compound & symmetry & case & theory & remark & result & lab value \\
\hline
germylene & #96 & applied [100]–[001] shear of +2.25% & LDA & - & computed minimum direct energy gap 1.339 eV & - \\
spinel Lu$_{2}$CdS$_{4}$ & - & - & PBEsol+D3(BJ) & - & computed bandgap 0.80 eV & band gap 2.5 eV (powder, 300 K, optical) \\
NbW$_{3}$ & #123 & applied [100]–[001] shear of +4.5% & PBEsol & - & average distance from each atom to its closest neighbor 2.693 angstrom; shortest W–neighbor distance in the first coordination shell 2.693 angstrom; first-shell W bond distance (max.) 2.809 angstrom & - \\
WMoS$_{3}$Se & #156 & -4.5% biaxial strain in (0001), no Poisson relaxation & GFN1-xTB (tight binding) & doubtful: it relaxed to a cell whose proportions differ from the given one's by over 8% & computed bandgap 0.96 eV & - \\
Ru$_{4}$SiGe$_{3}$ & #6 & at 6 GPa & PBEsol & - & unit-cell parameter a 5.864 angstrom; cell length b 2.961 angstrom; lattice constant c 6.365 angstrom; density ρ 9.769 g cm⁻³; average distance from each atom to its closest neighbor 2.451 angstrom; average distance from the Ru site to its 10 nearest neighbors 2.657 angstrom & - \\
PdNiGe$_{2}$ & #26 & - & r²SCAN & - & electronic density of states near the Fermi level (within about 0.2 eV) 0.293 states/eV per atom & - \\
tungsten dioxide & - & sheet & PBE & - & ionization potential 6.34 eV & - \\
CrTaC$_{2}$ & #123 & - & PBE & - & V/N 10.3 A^3/atom & - \\
CsKMgSe$_{2}$ & #115 & - & LDA & doubtful & hole effective mass (harmonic mean over directions) 1.256 m₀ & - \\
CaC2-type barium peroxide & - & - & PBE & doubtful & Δn (n$_{e}$ − n$_{o}$) 0.059 & - \\
WMo3Si8 & C2/m & - & r²SCAN & - & formation enthalpy -0.42 eV per atom & - \\
CoB & Pnma & - & r²SCAN & doubtful & electronic density of states near the Fermi level (within about 0.2 eV) 0.195 states/eV per atom & - \\